Simulation summary

At the optB88-vdW level, HfZrS4 (P2/m, no. 10) (uniaxial strain ε = -1% along [010]) shows a computed smallest direct gap of 1.019 eV.
At the PBE0 level, B5N3PAs (Imm2, no. 44) (at a pressure of 6 GPa) shows a computed smallest direct gap of 1.984 eV.
According to SCAN, Sr2AlNbO6 (strontium aluminum niobate) (I4/m, no. 87) (remark: doubtful) has a computed smallest direct gap of 3.469 eV.
According to HSE06, ScSbO4 (Cmmm, no. 65) (-2% biaxial strain parallel to (010)) has a computed smallest direct gap of 3.844 eV.
At the HSE06 level, In2Al2PAs3 (P3m1, no. 156) shows a computed smallest direct gap of 1.266 eV.
At the HSE06 level, RbLiZnS2 (C2/c, no. 15) shows a computed smallest direct gap of 3.827 eV.
At the HSE06 level, 2H-ScCuO2 (P63/mmc, no. 194) ([1-100] axis strained by -3%, remaining dimensions unchanged) shows a computed smallest direct gap of 3.699 eV. Measurements on unstrained ScCuO2 (3-layer polytype, R-3m) find an optical gap of 3.88 eV (powder, UV-vis absorption spectra).
At the sX-LDA level, B3P2Sb (P3m1) (+1.5% biaxial strain in the (0001) plane, other dimensions held) shows a computed smallest direct gap of 1.688 eV.
At the r2SCAN level, Li4OI2 (I4/mmm, no. 139) (in the unit cell of Li4OBr2) shows a computed smallest direct gap of 5.317 eV.
At the HLE17 level, ZnAs (Pbca) (at 8 GPa) (remark: doubtful) shows a computed smallest direct gap of 1.320 eV.
At the r2SCAN level, AgMn2TlTe4 (I-42m, no. 121) shows a computed smallest direct gap of 0.923 eV.
According to evGW0@PBEsol, Rb2KIrO6 (Fm-3m, no. 225) has a computed smallest direct gap of 2.206 eV and a median energy of the optical transitions of 3.784 eV.
At the HISS level, BiSb3SeTe5 (Cm, no. 8) shows a computed smallest direct gap of 0.518 eV.
At the HSE06 level, Cd3Se2Te (C222, no. 21) shows a computed smallest direct gap of 1.358 eV.
According to HSE06+D3(BJ), Zn6Te5S (Cm, no. 8) has a computed smallest direct gap of 1.593 eV.
At the PBEsol+D3(BJ) level, SrAl2S4 (strontium thioaluminate) (I422, no. 97) (+0.8% biaxial strain parallel to (110)) shows a computed smallest direct gap of 3.679 eV.
According to DD-r2SCANH, Cd3HgS2Se2 (R3m) (+1.12% shear strain between [0001] and [11-20]) has a computed smallest direct gap of 1.196 eV.
At the r2SCAN level, Al2SSe2 (Cc, no. 9) shows a computed smallest direct gap of 3.248 eV.
At the HSE06 level, Ba2BiTaO6 (R-3) (-1% biaxial strain in the (10-10) plane) (remark: doubtful: the cells may differ in a second way, such as a distortion that only some of them made, so their differences needn't come from the stated change) shows a computed smallest direct gap of 3.482 eV. Measurements on Ba2BiTaO6 (R-3) find a band gap of 3.2 eV (film, 40 nm, optical absorption).
At the r2SCANh level, YVO4 (yttrium vanadate) (P2/c, no. 13) (in the unit cell of InVO4) shows a computed smallest direct gap of 3.331 eV. In experiments on unstrained YVO4 (I41/amd), the optical gap is 4.0 eV (absorption edge, approximate).
At the HSEsol level, ZnHfN2 (I-42d, no. 122) (+2.4% biaxial strain parallel to (001)) shows a computed smallest direct gap of 3.846 eV.
At the rev-vdW-DF2 level, InAlAsSb (P2221, no. 17) (remark: doubtful: the gap is so narrow that the bands may be crossed or inverted) shows a computed smallest direct gap of 0.039 eV.
At the evGW0@PBEsol level, CaCdAsH (P63mc, no. 186) (in the unit cell of CaCdPH) shows a computed smallest direct gap of 2.382 eV.
At the r2SCAN0+SOC level, rhombohedral diantimony tritelluride (R-3m, no. 166) ([1-100] axis strained by +1.6%, remaining dimensions unchanged) shows a computed smallest direct gap of 0.563 eV.